DFT results

BEEF-vdW predicts that CoB [Pnma] (+4.5% shear strain between [001] and [010]) has a calculated energy gap of 0.00 eV. Measurements on unstrained CoB (Pnma) find a band gap of 0 eV (a metal, no gap). DFT-LDA gives ScInSb2Se6 [Pm, monoclinic] a bulk modulus B of 38 GPa. HSE06 hybrid DFT gives half-Heusler TiIrAs (under an applied pressure of 4 GPa) a lattice constant a of 5.838 Å, a theoretical density of 10.52 g/cm³, a mean nearest-neighbor separation of 2.528 Å, a smallest first-neighbour distance of iridium of 2.528 Å, a maximum distance from Ir to its first-shell neighbors of 2.528 Å and a volume strain εV of -1.949 %. DFT (PBEsol) predicts that Ti4Cu [I4/m, tetragonal] has an atomic volume of 15.5 A^3/atom. DFT (PBEsol) gives ordered Nb0.5Ta1.5Si [Fmm2, orthorhombic] (cell parameters taken from HfTa3Si2) a ρ(300 K) of 44.3 uOhm cm. LAK gives BeHg2Te3 [Cmc2_1, orthorhombic] (remark: doubtful: it includes the strain energy of another functional's geometry) a formation enthalpy of -0.10 eV per atom. r2SCAN meta-GGA predicts that BaSrHfPtO6 [Cm] has a calculated energy gap of 2.20 eV. DFT (PBEsol) gives AgCu2AuSn2 [I4mm, tetragonal] (applied [110]–[001] shear of +3.6%) a D(E) averaged from about 0.2 eV below to about 0.2 eV above EF of 0.301 states/eV per atom, a strain energy of 1.517 meV per atom and a σ_shear of 0.740 GPa. optB88-vdW predicts that SrLiAs [P-6m2] has a reciprocal of the direction-averaged inverse hole effective mass of 0.522 m_e, a GH of 28.49 GPa, a Hill Young's modulus EH of 68.88 GPa, an elastic constant C11 of 92.73 GPa and an elastic constant C12 of 22.44 GPa. rVV10 predicts that chlorine [I4/m, tetragonal] (remark: doubtful: two programs disagree under rVV10) has a calculated Eg (direct) of 1.908 eV. DFT (PBEsol) predicts that Ta2GaC [R3m] has a Debye temperature from elastic constants of 425.9 K. HLE17 predicts that Cs2ZnTiTe4 [I-42m, tetragonal] has a conduction-band effective mass of 1.58 m_e. PET-OMat-S (machine-learned potential) gives Sr2Mg2PdPtSi4 [C222] (+1.5% biaxial strain in the (100) plane) a wavenumber of the lowest-lying optical phonon at the Brillouin zone centre (negative if imaginary) of 77.57 cm⁻¹. r2SCAN meta-GGA gives CdTi2Mo [P4/mmm, tetragonal] (cell parameters taken from MgTi2Mo) a ρ(300 K) of 53.6 uOhm cm. optB88-vdW gives hexagonal gallium(II) sulfide (uniaxially strained by +3% along [11-20], zero transverse strain) a calculated Eg (direct) of 0.964 eV. Experimentally, unstrained GaS (P63/mmc) has a smallest direct gap of 3.05 eV. DD-RSH-CAM predicts that RbSrAs [P4/nmm, tetragonal] has a calculated Eg (direct) of 1.899 eV.